Compound & Space group & System & observed & Method & Remark & E_vac − E_CBM [eV] \\
\hline
wurtzite AlN(112̄0) surface & P6₃mc & 9.4 Å thick & AlN (P63mc): electron affinity = 1.9 eV & PBE & - & 2.9 \\
MgSiN2 & R3m & (11-20) surface, 9.3 Å film & - & r2SCAN & - & 3.0 \\
SnSb₂Te₄ & R3̄m & atomically thin sheet, 1 monolayer & - & LDA & - & 4.4 \\
CsICl2 & R-3m & (11-20) surface, 12.0 Å film & - & HSE06@PBE & - & 3.2 \\
SnGe₄C(112̄0) surface & P3m1 & 7.8 Å thick & - & optB88-vdW & - & 4.4 \\
alpha-LiAlO₂(112̄0) surface & - & 8.4 Å thick & - & r2SCAN & - & 1.8 \\
HAlS2 & - & sheet & - & PBE & - & 3.4 \\
alpha-GeSe & Pnma & atomically thin sheet, 2-layer-thick film & GeSe (Pnma): electron affinity = 4.27 eV (ionisation energy less the band gap) & HSE06@PBE & - & 3.3 \\
GaSb & - & (110) film, about 9 Å thick, with P for the outermost Sb & - & LDA & - & 4.8 \\
BiSb₃Se₂Te₄(010) surface & Cm & 4.2 Å thick & - & PBE+D3(BJ) & - & 3.5 \\
ordered Mg₀.₅Cd₀.₅Se(112̄0) surface & P3m1 & 4.3 Å thick & - & LDA & - & 3.7 \\
CuPt-ordered InGaAs2 & R3m & (11-20) surface, 8.3 Å film & - & PBE & - & 3.7 \\
Cs₂PtH₃F₃(110) surface & Fmm2 & 6.2 Å thick & - & PBEsol & - & 2.7 \\
GeO2 & - & (100) film, about 11 Å thick & - & PBEsol & - & 6.3 \\
Hf₂SnS₆ (hafnium tin sulfide) & C2/m & atomically thin sheet, 1 monolayer & - & PBE+D3(BJ) & - & 5.4 \\
PtZnO2 & P4/nmm & sheet, 1 layer & - & rev-vdW-DF2 & - & 5.2 \\
HfPtSSe₃ & Pm & atomically thin sheet, 1 monolayer & - & LDA & doubtful & 5.1 \\
BiSb₃Se₆ & Cm & atomically thin sheet, 1 monolayer & - & HSE06@PBE & - & 4.7 \\
MgTe (magnesium telluride) & - & (101̄0) thin film, approximately 12 Å thick, with Se on the outermost Te sites & - & PBE+D3+SOC & - & 3.3 \\
PbCdSSe & R3m & (11-20) surface, 10.4 Å film & - & PBEsol & - & 3.7 \\
Mg₃ZnCd₂Te₆ (magnesium zinc cadmium telluride) & Cm & (010) surface plane, 6.8 Å thick & - & HSE06@PBE & - & 3.2 \\
Sb2Se2Te & R3m & sheet, 3 layers & - & LDA & doubtful & 4.6 \\
ordered Ga₀.₇₅Al₀.₂₅P₀.₂₅As₀.₇₅(010) surface & Cm & 9.9 Å thick & - & r2SCAN & - & 4.2 \\
beta-Ga2O3 & C2/m & (100) surface, 6.0 Å film & electron affinity = 4 eV (single crystal, (100) face, photoemission spectroscopy) & WC & - & 5.1 \\
MgSnI5Br & - & sheet & - & PBE & doubtful & 5.4 \\
Sb2SeTe2 & - & S substituting for Se in a sheet, 1 in 7 & - & PW91 & doubtful & 4.3 \\
Ga₂AlPAs₂(112̄0) surface & P3m1 & 5.9 Å thick & - & PBEsol & - & 5.0 \\
ordered Ga₀.₂Al₀.₈P(100) surface & I4̄ & 13.0 Å thick & - & PBE & - & 4.7 \\
SnO₂ (tin oxide) & P3₂21 & (0001) surface plane, 6.3 Å thick & SnO2 (P42/mnm): electron affinity = 4.8 eV & PBE & - & 6.3 \\
Zn₂GeO₄(110) surface & I4̄2d & 10.1 Å thick & - & PBE & - & 6.0 \\
BiSbSe₃ & R3m & atomically thin sheet, 1 monolayer & - & HSE06 & doubtful & 4.8 \\
CoAlO₃ (cobalt aluminum oxide) & R3̄ & (0001) surface plane, 12.9 Å thick & - & PBEsol & - & 5.1 \\